Calculated properties

GGA-PBE predicts that Cd2MnSn2 (Imma) has a lattice constant a of 4.513 Å, a lattice constant b of 4.540 Å and a lattice constant c of 23.35 Å.
HSEsol predicts that cubic perovskite lanthanum cobaltite (at 5 GPa) (remark: doubtful) has a magnetic moment of 0.0 μB/atom. As measured, LaCoO3 (perovskite, pseudocubic) has a saturation moment per atom of 0.7 μB (10 K, per Co, at 25 kOe in plane; epitaxial film, tensile-strained on SrTiO3/Si(100), SQUID magnetometry).
PBE+U predicts that the strontium chromium nickel oxide Sr3CrNiO6 (R-3c) has a formation energy of -2.5 eV/atom.
GGA-PBE gives ordered Ga0.25Al0.75N (P-43m) ((001) plane strained biaxially by -1%) (remark: without LO-TO splitting) a highest zone-center phonon of 703 cm-1.
LAK gives YSc2In2N5 (R3m) a calculated band gap of 1.4 eV.
GGA-PBEsol predicts that the Tb-Al compound TbAl4 (Imma) ((001) plane strained biaxially by -2%) has a longest distance from Al to its first shell of neighbours of 3.125 Å and a strain normal to the (001) plane of 1.154 %.
SevenNet-0+D3(BJ) (machine-learned potential) gives ordered Ga0.8Al0.2N (R3m) an elastic constant C44 of 77.80 GPa, a Poisson's ratio (Hill average) of 0.297, a Vickers hardness (empirical estimate) of 13.67 GPa, a longitudinal speed of sound in a polycrystal of 7.530 km/s, a transverse speed of sound in a polycrystal of 4.046 km/s and an elastic Debye temperature of 599.6 K.
GGA-PBEsol gives Na2ZnBr4 (Pnma) a volume of 29 Å³/atom. As measured, it has a volume of 29.81 Å³/atom (diffraction).
GGA-PBE gives GeSi3Sn2 (Imm2) ((001) plane strained biaxially by +0.5%) a calculated band gap of 0.2 eV.
r²SCAN gives maricite sodium manganese phosphate (Pnma) ((100) plane strained biaxially by -1%) (remark: not the ground state) an electron effective mass of 0.46 m_e.
r²SCAN gives NbO6SrTlW (F-43m) a density of 8.508 g/cm³, a mean distance to the nearest neighbour of 2.159 Å, a lattice constant a of 8.036 Å and a mean distance from the Tl site to its 12 nearest neighbours of 2.841 Å.
WC gives C49 HfSi2 (Cmcm) (remark: doubtful: it includes the strain energy of another functional's geometry) an energy relative to the Fddd structure of -52.46 meV/atom.